Computed values

[r²SCAN] Ba2Sr3Si7 (P-62m): reflectance (450 nm) = 44 %, reflectance (550 nm) = 40 %, reflectance (633 nm) = 35 %, reflectance (650 nm) = 34 %
[r²SCAN] Sc3Ru2RhAl3 (P-62m): quadrupole coupling size (Al) = 3.20 MHz, highest NQR line (Al) = 0.957 MHz
[r2SCAN shifted to the HSE06 gap] Rb4PbU3O12 (Im-3m): refractive index at long wavelengths = 2.05, electronic permittivity = 4.22, refractive index at 589 nm = 2.12, Abbe number = 21, onset of direct absorption at 1 per μm = 4.29 eV, theoretical onset above band gap = 0.81 eV
[r²SCAN] ZrCu2Zn (Fm-3m): interband ε2 (0.5 eV) = 25, interband ε2 (0.75 eV) = 34, interband ε2 (1 eV) = 29, interband ε2 (1.25 eV) = 24, interband ε2 (1.5 eV) = 20, interband ε2 (2 eV) = 12
[r2SCAN + SOC] IrSiTe (P21/c): valence spin splitting = 0.00 meV, valence spin splitting coefficient α = 0.00 eV Å, conduction spin splitting = 0.00 meV, conduction spin splitting coefficient α = 0.00 eV Å
[r2SCAN+U] LiNd2FeO6 (R-3): distance to the next valence band of its spin = 0.15 eV
[r2SCAN+rVV10] TlAuI3 (C2/m): hole mass (along c) = 0.45 m_e, hole mass (along b) = 0.60 m_e, hole mass (normal to the bc plane) = 1.7 m_e
[r2SCAN+rVV10] Rb4Pu3HfS8 (R-3m): magnetisation = 0.43 T, spin polarisation at Fermi level = 100 %
[r2SCAN+rVV10] CsCuOsBr6 (P312): sizes of spin moments (with spin-orbit coupling, Cu) = 0.31 μB, sizes of spin moments (with spin-orbit coupling, Os) = 0.85 μB, net spin moment (with spin-orbit coupling) = 1.85 μB per formula unit
[r²SCAN] Pd6BiSe (R-3m): interband ε2 (0.5 eV) = 77, interband ε2 (0.75 eV) = 48, interband ε2 (1 eV) = 40, interband ε2 (1.25 eV) = 25, interband ε2 (1.5 eV) = 20, interband ε2 (2 eV) = 20
[r²SCAN] Eu3SbO6 (R-3): electrons per atom (filled shells, Eu 5d) = 0.9, band centre from the Fermi level (filled shells, Eu 5d) = -4.99 eV, electrons per atom (filled shells, Eu 4f) = 6.7, band centre from the Fermi level (filled shells, Eu 4f) = -0.49 eV, electrons per atom (filled shells, Sb 5s) = 0.7, band centre from the Fermi level (filled shells, Sb 5s) = -10.16 eV
[r2SCAN+rVV10] Bi3AsTe6 (R3m): gap slope with pressure = -99.2 meV/GPa, theoretical gap slope with log volume = 2.77 eV, theoretical least direct gap slope with log volume = 2.77 eV, hydrostatic bulk modulus = 28.0 GPa
[r²SCAN] ZrCr2CP (Cmcm): permittivity at 633 nm (ε1) = 0.28, permittivity at 633 nm (ε2) = 21
[r²SCAN] Sr4Ca3Sn3N2 (Cmmm): states at Fermi level with spin-orbit coupling = 0.11 per eV per atom
[r2SCAN+rVV10] B2 SrTe: energy above hull = 250 meV/atom, cohesive energy = 4.01 eV/atom, density = 5.37 g/cm³, formation energy with spin-orbit coupling = -1.782 eV/atom; vs expt.: SrTe (Fm-3m): cohesive energy 660 kJ/mol (heats of formation); SrTe (rock-salt, Fm-3m): density 4.83 g/cm³
[r2SCAN+rVV10] GaSeF (Pnnm): theoretical band gap = 3.07 eV
[r2SCAN+rVV10] Cs2AgAuCl6 (I4/mmm): elastic constant (C11) = 43.7 GPa, elastic constant (C12) = 22.6 GPa, elastic constant (C13) = 9.2 GPa, elastic constant (C33) = 42.2 GPa, elastic constant (C44) = 8.5 GPa, elastic constant (C66) = 16.8 GPa
[r²SCAN] Y4RuPt3 (P4/mmm), 99Ru Mössbauer spectrum: isomer shift against Ru metal (Ru) = -0.15 mm/s, quadrupole coupling (Ru) = 0.27 mm/s, field gradient Vzz (Ru) = 3.53 ×10²¹ V/m², field gradient's asymmetry (Ru) = 0.00
[r²SCAN] YPd4Ag (F-43m): states at the Fermi level per eV per atom of its element (Y 4d) = 0.93, states at the Fermi level per eV per atom of its element (Pd 4d) = 0.64, states at the Fermi level per eV per atom of its element (Ag 4d) = 0.034
[GW (G0W0 from r2SCAN)] Bi2OS2 (P4/nmm): theoretical least direct gap = 1.37 eV, quasiparticle weight at valence top = 0.76, quasiparticle weight at conduction bottom = 0.78, theoretical band gap with spin-orbit coupling = 0.77 eV, theoretical least direct gap with spin-orbit coupling = 0.77 eV; vs expt.: optical gap 0.99 eV (from a Tauc plot that assumes a direct transition, at an unstated temperature, by diffuse reflectance, on a powder)
[r²SCAN] KNd2NbO6 (C2/m): elastic constant (C44) = 48.8 GPa, elastic constant (C55) = 44.4 GPa, elastic constant (C66) = 38.6 GPa, elastic constant (C15) = 7.1 GPa, elastic constant (C25) = -3.4 GPa, elastic constant (C35) = 3.3 GPa
[HSE06] ZrN2I4 (P-1): theoretical band gap = 1.12 eV
[r2SCAN+U] CoIrO4 (Cmmm): states at the Fermi level per eV per atom of its element (Co 3d) = 0.22, states at the Fermi level per eV per atom of its element (Ir 5d) = 0.51, states at the Fermi level per eV per atom of its element (O 2p) = 0.19
[r2SCAN+rVV10 shifted to the HSE06 gap] C5H4BrNO (Pna21): onset of direct absorption at 1 per μm = 4.46 eV, theoretical onset above band gap = 0.01 eV, onset of direct absorption at 10 per μm = 4.47 eV, direct absorption at 589 nm = 0.00 per μm, efficiency of an ideal solar cell 0.5 μm thick by direct absorption = 0.0 %